Ti3AlC (space group Pm-3m) / DFT-PBEsol / crystal density 4.268 g/cm^3 / average nearest-neighbor distance ⟨dNN⟩ 2.242 angstrom / lattice parameter a 4.142 angstrom / average Ti-site bond length (2 nearest neighbors) 2.071 angstrom; vs experiment: a = 4.156 Å (powder)
ordered Ga0.5Al0.5P (space group #156) / DFT-PBEsol / crystal density 3.245 g/cm^3 / average nearest-neighbor distance ⟨dNN⟩ 2.360 angstrom / lattice parameter a 3.847 angstrom / c lattice constant 6.333 angstrom / average P-site bond length (4 nearest neighbors) 2.362 angstrom
ordered Ti0.5Zr0.5C (space group #123) / DFT-PBEsol / crystal density 5.940 g/cm^3 / average nearest-neighbor distance ⟨dNN⟩ 2.244 angstrom / lattice parameter a 3.187 angstrom / c lattice constant 4.488 angstrom / average Ti-site bond length (6 nearest neighbors) 2.251 angstrom
TlAgSe2 (space group #119) / DFT-r2SCAN / crystal density 7.728 g/cm^3 / average nearest-neighbor distance ⟨dNN⟩ 2.746 angstrom / lattice parameter a 3.636 angstrom / c lattice constant 15.29 angstrom / average Se-site bond length (2 nearest neighbors) 2.577 angstrom
ZrTiSr2O6 (space group #87) / DFT-PBE / crystal density 5.176 g/cm^3 / average nearest-neighbor distance ⟨dNN⟩ 2.125 angstrom / lattice parameter a 5.683 angstrom / c lattice constant 8.152 angstrom / average Zr-site bond length (6 nearest neighbors) 2.092 angstrom
Li3SbTe4 (space group #25) / DFT-PBE / crystal density 4.103 g/cm^3 / average nearest-neighbor distance ⟨dNN⟩ 2.711 angstrom
InGa2N2Sb (space group #156) / r²SCAN+rVV10 / crystal density 6.153 g/cm^3 / average nearest-neighbor distance ⟨dNN⟩ 2.115 angstrom / lattice parameter a 3.287 angstrom / c lattice constant 11.65 angstrom / average In-site bond length (3 nearest neighbors) 2.108 angstrom
Sr2TiSnO6 (space group Fm-3m), -2% biaxial strain in the (001) plane / DFT-PBEsol / crystal density 5.926 g/cm^3 / average nearest-neighbor distance ⟨dNN⟩ 2.097 angstrom / shortest Ti–neighbor distance in the first coordination shell 1.902 angstrom / longest Ti bond length in the first coordination shell 1.972 angstrom / relative change in the (001) interplanar spacing 1.282 %
hexagonal CdSe / DFT-PBEsol / crystal density 5.624 g/cm^3 / average nearest-neighbor distance ⟨dNN⟩ 2.636 angstrom / lattice parameter a 4.309 angstrom / c lattice constant 7.030 angstrom / minimum nearest-neighbour distance for Cd 2.636 angstrom; vs experiment: density = 5.66 g/cm³, a = 4.3, c = 7.02 Å (hexagonal, single crystal)
Ru2WTa (space group #47) / DFT-PBE / crystal density 15.16 g/cm^3 / average nearest-neighbor distance ⟨dNN⟩ 2.748 angstrom / lattice parameter a 2.926 angstrom / b lattice parameter 3.658 angstrom / c lattice constant 5.800 angstrom / average W-site bond length (14 nearest neighbors) 2.921 angstrom
TiFeH2 (space group Pmma) / DFT-PBE / crystal density 5.631 g/cm^3 / average nearest-neighbor distance ⟨dNN⟩ 1.769 angstrom / lattice parameter a 4.298 angstrom / b lattice parameter 3.339 angstrom / c lattice constant 4.345 angstrom / minimum nearest-neighbour distance for Fe 1.672 angstrom; vs experiment: TiFeH2 (phase not stated): density = 5.47 g/cm³
FeCoP (space group Pnma) / DFT-PBEsol / crystal density 7.711 g/cm^3 / average nearest-neighbor distance ⟨dNN⟩ 2.158 angstrom / lattice parameter a 5.578 angstrom / b lattice parameter 3.485 angstrom / c lattice constant 6.459 angstrom / average Fe-site bond length (13 nearest neighbors) 2.568 angstrom